DFT results

r2SCAN predicts that cubic Fe5Co8Al3 (space group Pm-3m, No. 221) has a cell volume per atom of 11.4 Å^3/atom.

r²SCAN+rVV10 gives monoclinic chromium tetraphosphide (CrP4) (space group C2/c, No. 15) a cell volume per atom of 15.4 Å^3/atom.

r²SCAN+rVV10 predicts that monoclinic SbAs3Se6 (space group Cm, No. 8) has a cell volume per atom of 24.9 Å^3/atom.

r2SCAN predicts that hexagonal EuHgPb (space group P63mc, No. 186) has a cell volume per atom of 29.2 Å^3/atom.

r2SCAN predicts that monoclinic Mg2ScO2(BO3) (space group P2/m, No. 10) has a cell volume per atom of 10.0 Å^3/atom.

r²SCAN+rVV10 predicts that tetragonal KMn2PS (space group I4mm, No. 107) has a cell volume per atom of 21.3 Å^3/atom.

r2SCAN predicts that hexagonal TaRhSn (space group P63/mmc, No. 194) has a cell volume per atom of 17.2 Å^3/atom.

r²SCAN+rVV10 gives Sc2OCl (space group P-3m1) a cell volume per atom of 16.4 Å^3/atom.

PBE predicts that trigonal uranium dodecaboride (UB12) (space group P-3m1, No. 164) has a cell volume per atom of 8.0 Å^3/atom. Experimentally, UB12 (Fm-3m) has a volume of 8.01 Å³/atom (diffraction).

r²SCAN+rVV10 gives monoclinic RuTcBr2Cl4 (space group C2/m, No. 12) a cell volume per atom of 24.7 Å^3/atom.

r²SCAN+U+rVV10 gives orthorhombic BaMnCl4 (space group Cmc21, No. 36) a cell volume per atom of 26.4 Å^3/atom.

PBE predicts that Cs2CdI4 (space group P21/m) has a cell volume per atom of 54.2 Å^3/atom. Measurements on it find a volume of 48.51 Å³/atom (diffraction).